Compound	Space group	Case	Functional	Remark	Result	expt.
CoNi₈Pt₂	C2/m	-	SevenNet-0 (machine-learned potential)	-	formation energy 0.00 eV/atom	-
As₂BaPd₂	C2/m	at 3 GPa	LAK	doubtful: it includes the strain energy of another functional's geometry	enthalpy relative to the I4/mmm phase -17.04 meV per atom	-
BiGd₄N₄Sb	P4/mmm	on the lattice of Gd4BiSbO4	DFT (PBEsol)	-	bulk modulus B0 54 GPa	-
LaPt4Si	Cmmm	-	DFT (PBEsol)	-	formation energy -0.91 eV/atom	-
CaFeO₆Si₂	C2/c	spins alternating (001) planes	DFT (PBEsol)	-	atomic volume 11.2 Å³ per atom	CaFeO6Si2 (C2/c): volume 11.27 Å³/atom (diffraction)
ScOF	R-3m	-	DFT (PBEsol)	-	G_VRH 64.96 GPa; VRH Young's modulus 171.2 GPa; single-crystal elastic constant C11 266.2 GPa; single-crystal elastic constant C12 116.4 GPa; single-crystal elastic constant C13 124.1 GPa	-
AgAu₃Ni₈	P6̄m2	-	DFT (PBEsol)	-	average DOS within approximately ±0.4 eV of the Fermi level 1.713 states/eV per atom; spin polarization near EF -45.55 %; highest spin magnetic moment among all atomic sites 0.444 μB	-
Hf₂Mn₃Nb	R3̄m	-	r2SCAN meta-GGA	-	atomic volume 16.2 Å³ per atom	-
CoPd7	Fm-3m	-	PET-OMat-S (machine-learned potential)	-	bulk modulus B0 157 GPa	-
Fe₂Ni₃PtRe₄	P4mm	-	r2SCAN+SOC	-	magnetization M 0.49 μ_B/atom	-
HfN₄NbV₂	P4/mmm	-	PET-OMat-S (machine-learned potential)	-	G_VRH 139.6 GPa; VRH Young's modulus 355.9 GPa; single-crystal elastic constant C11 449.7 GPa; single-crystal elastic constant C12 233.7 GPa; single-crystal elastic constant C13 107.1 GPa; single-crystal elastic constant C33 572.2 GPa	-
C₂H₈N₂	P2₁/c	at 2 GPa	r2SCAN meta-GGA	doubtful	orientationally averaged effective hole mass (harmonic average) 1.087 mₑ	-
AlIrO₄	I4₁md	-1% uniaxial strain along [110]	MACE-MPA-0 (machine-learned potential)	-	strain energy 0.326 meV per atom; axial stress under uniaxial loading (tensile positive) -1.050 GPa	-
AlO₅Zr₂	Cmcm	-	r2SCAN meta-GGA	-	formation energy -3.38 eV/atom	-
Ca₂In	P6̄2m	on the lattice of Sr2In	DFT (PBEsol)	-	average DOS within approximately ±0.2 eV of the Fermi level 0.742 states/eV per atom; G_VRH 9.41 GPa; VRH Young's modulus 22.56 GPa; single-crystal elastic constant C11 25.40 GPa; single-crystal elastic constant C12 7.08 GPa; single-crystal elastic constant C13 8.98 GPa	-
La₂ScTe	Cmme	on the lattice of La2BiTe	DFT (PBEsol)	-	average DOS within approximately ±0.4 eV of the Fermi level 1.565 states/eV per atom	-
AlNi₂Ti	P4/mmm	-	HSEsol	-	theoretical VBM–CBM gap 0.00 eV	AlNi2Ti (Heusler, Fm-3m): band gap 0 eV (a metal, no gap)
FeHf₂Ti₃	R3̄m	-	r2SCAN meta-GGA	-	atomic volume 17.2 Å³ per atom	-
Au₄CoCu₅	P3m1	-	EAM (force field)	-	single-crystal elastic constant C44 26.94 GPa; Poisson's ratio (Voigt–Reuss–Hill average) 0.405; longitudinal acoustic velocity (polycrystalline average) 3.677 km/s; polycrystalline transverse sound velocity 1.471 km/s; θD from the mean sound velocity 204.6 K	-
CuAu-ordered InGaP2	P-4m2	-	SevenNet-l3i5 (machine-learned potential)	-	atomic volume 23.5 Å³ per atom	-
FGeO₃PbTl	P6̄m2	at 10 GPa	TM	-	theoretical direct gap Eg,dir 2.457 eV	-
ordered Mo₀.₅W₀.₅S₂	P6̄m2	-	PBEsol+DMFT	-	largest paramagnetic-state d-shell local moment at long times 0.066 μB; max. d-shell μ_inst 1.728 μB	-
HgMg₅S₄Se₂	P3m1	-1.5% biaxial strain in the (11-20) plane	MACE-MPA-0 (machine-learned potential)	-	strain energy 2.328 meV per atom; average in-plane stress (σxx + σyy)/2 (tensile > 0) -0.976 GPa	-
Ba₃Nb₂O₉Sr	P3̄m1	+6.75% shear strain between [0001] and [11-20]	r2SCAN meta-GGA	doubtful	CBM effective mass 0.86 mₑ	-